Simulation summary

HgZn3Se3Te (P3m1); HSE (remark: doubtful: the gap is so narrow that the bands may be inverted); directional harmonic mean hole mass ⟨1/mh*⟩⁻¹ 0.175 m_0
3R-AlCuO₂, uniaxially strained by +1.6% along [112̄0], zero transverse strain; HSE06+BSE; excitation energy of the lowest-lying bright excitonic state 3.577 eV; n(589 nm) with excitonic effects 2.461
SiSn (Imm2); r²SCAN; cell volume per atom 28.6 Å³ per atom
SrZrO3 (Pnma), -1% biaxial strain in the (001) plane; GGA-PBEsol; frequency of the lowest Γ-point optical mode (negative values denote imaginary frequencies) 92.04 1/cm; one-third of the trace of the high-frequency dielectric tensor 4.670; direction-averaged n(0) 2.161
AlNi₂Mg (P4/mmm); DFT-LDA; heat of formation -0.40 eV per atom
CdZnMg₂S₄ (I4̄); r²SCAN; cell volume per atom 22.5 Å³ per atom
Ga₃NiLa₄ (Pmm2); PET-OMat-S (machine-learned potential); Voigt–Reuss–Hill shear modulus 13.70 GPa; Young's modulus E in the Hill approximation 37.66 GPa; VRH Poisson's ratio 0.374; aggregate compressional wave velocity VP 3.257 km/s; S-wave velocity of the polycrystalline material 1.460 km/s; Debye temperature from elastic constants 164.3 K
AgRb₄H₅ (R3̄m); r2SCAN+D3(BJ)-ATM (remark: without LO-TO splitting); highest phonon wavenumber at q = 0 (without LO–TO splitting) 865 1/cm
Ba₄O₃ (P4̄3m); GGA-PBEsol; frequency of the lowest Γ-point optical mode (negative values denote imaginary frequencies) 74.96 1/cm
CdS (P4₂/mnm), uniaxial [110] strain of -1.2%; DD-r2SCANH+SOC; computed smallest valence-to-conduction band gap at the same k-point 2.841 eV; vs observed: unstrained CdS (P63mc): band gap = 2.42 eV (bulk)
LaNa₂CsCl₆ (R3); SCAN+rVV10 (remark: doubtful); directional harmonic mean hole mass ⟨1/mh*⟩⁻¹ 2.810 m_0
CoZr₂Si₂ (C2/m); PET-MAD-S 1.6 (machine-learned potential); cell volume per atom 15.9 Å³ per atom
In₃ScCd₂O₈ (R3̄m); GGA-PBEsol; aggregate compressional wave velocity VP 5.626 km/s; S-wave velocity of the polycrystalline material 2.671 km/s; Debye temperature from elastic constants 374.5 K
In₂CdGeO₆ (R3̄); GGA-PBEsol (remark: doubtful); one-third of the trace of the high-frequency dielectric tensor 5.096; orientation-averaged phonon thermal conductivity at 300 K 5.665 W m⁻¹ K⁻¹; basal-plane (⊥ c) lattice thermal conductivity at T = 300 K 5.845 W m⁻¹ K⁻¹; κL along the c axis at 300 K 5.306 W m⁻¹ K⁻¹; average κL at 300 K (isotopically pure) 5.693 W m⁻¹ K⁻¹; direction-averaged n(0) 2.257
Al₂In₃NAs₄ (R3m); HSE (remark: doubtful: it includes the strain energy of another functional's geometry); heat of formation -0.31 eV per atom
BSi2As (I-42d); GGA-PBEsol; incompressibility 112 GPa
SnAl₆ZnN₈ (P4̄2m); PET-OMat-S (machine-learned potential) (remark: without LO-TO splitting); highest phonon wavenumber at q = 0 (without LO–TO splitting) 764 1/cm
hexagonal LiO (P6₃/mmc); GGA-PBEsol; computed energy band gap 2.11 eV; vs observed: optical gap = 3.0 eV (powder, 295 K, UV/Vis diffuse reflectance)
MgCdSeS (P1); HSE; computed smallest valence-to-conduction band gap at the same k-point 2.419 eV
Cd₄RbP₂Sb (R3̄m); GGA-PBEsol; frequency of the lowest Γ-point optical mode (negative values denote imaginary frequencies) 28.96 1/cm
GaAl3P3Sb (R3m); GGA-PBEsol; stiffness matrix element C33 145.4 GPa; stiffness matrix element C44 36.78 GPa; VRH Poisson's ratio 0.269; Vickers hardness (empirical model) 6.218 GPa; aggregate compressional wave velocity VP 6.192 km/s; S-wave velocity of the polycrystalline material 3.481 km/s
V₄C₃ (Cmmm); r²SCAN; DOS within ~0.2 eV of EF 0.573 states/eV per atom
CaBa₃Se₄ (P4/mmm), uniaxial [110] strain of -4.5%; r²SCAN; energy difference ΔE with respect to the unstrained lattice 23.24 meV per atom; applied uniaxial stress (σ > 0 for tension) -5.238 GPa
PtBaSe₆ (P1̄); PBE0-1/3; computed smallest valence-to-conduction band gap at the same k-point 2.969 eV